| formula | space group | case | measured | functional | result |
|---|---|---|---|---|---|
| CoPtNi2Si5 | Imm2 | - | - | PET-OMat-S (machine-learned potential) | lowest optical phonon at the zone centre (negative if imaginary) 28.33 cm⁻¹ |
| cubic Rb3 Se4 Ta1 | I-43m | - | - | AM05 | volume 36.8 Å³ per atom |
| VSn2PtSe8 | P3m1 | -0.8% uniaxial strain along [0001] | - | HSEsol | magnetic moment 0.09 μB per atom |
| orthorhombic Al1 Ga2 Te4 | Aem2 | - | - | PET-OMat-S (machine-learned potential) | formation energy -0.30 eV per atom |
| monoclinic Ni1 Pd2 Rh7 | C2 | under biaxial strain of +0.8% in the (001) plane | - | HSE06 | magnetic moment 1.15 μB per atom |
| cubic Ag3 Ta1 | Pm-3m | - | - | WC | density of states within about 0.2 eV of the Fermi level 1.830 states/eV per atom; mean Fermi velocity 2.190 10⁵ m/s |
| Mn4GaAl | Cmmm | - | - | MGGAC | calculated band gap 0.00 eV |
| Heusler TiRu2Al | Fm-3m | - | - | PBEsol+DMFT | largest lasting moment of a d shell in the paramagnet 0.092 μB; largest instantaneous moment of a d shell 1.515 μB; mass enhancement of the quasiparticles 1.129 |
| Ru5Cu2Ni | R-3m | - | - | r2SCAN | density of states within about 0.2 eV of the Fermi level 0.949 states/eV per atom; spin polarisation near the Fermi level 5.23 %; largest spin moment on one atom 1.233 μB |
| rhombohedral Ga1 Ni1 O6 Si2 | R3 | R3 ordered phase, 100% dissimilar pairs | - | PBEsol | magnetic moment 0.11 μB per atom |
| hexagonal Ag1 Si1 U1 | P6_3/mmc | - | - | HSE06 | density of states within about 0.2 eV of the Fermi level 0.450 states/eV per atom; spin polarisation near the Fermi level 38.61 %; largest spin moment on one atom 2.376 μB |
| 1T-PtTe2 | - | +2% (0001) biaxial strain, out-of-plane dimension fixed | PtTe2 (layered 1T, P-3m1): band gap = 0.5 eV (monolayer, scanning tunneling spectroscopy) | HSE06 | calculated band gap 0.00 eV |
| Li3Ge | Fm-3m | - | - | r2SCAN | formation energy -0.37 eV per atom |
| orthorhombic Cl | Pbca | pressurized to 2 GPa | - | r²SCAN-L | hole mass (harmonic mean over directions) 2.845 m_e |
| Cs2PdHg2Cl8 | C2/m | - | - | HSE06 | calculated smallest direct gap 3.429 eV; hole mass (harmonic mean over directions) 2.361 m_e |
| orthorhombic Co2 Ir3 | Cmmm | - | - | PBEsol+DMFT | calculated band gap 0.00 eV |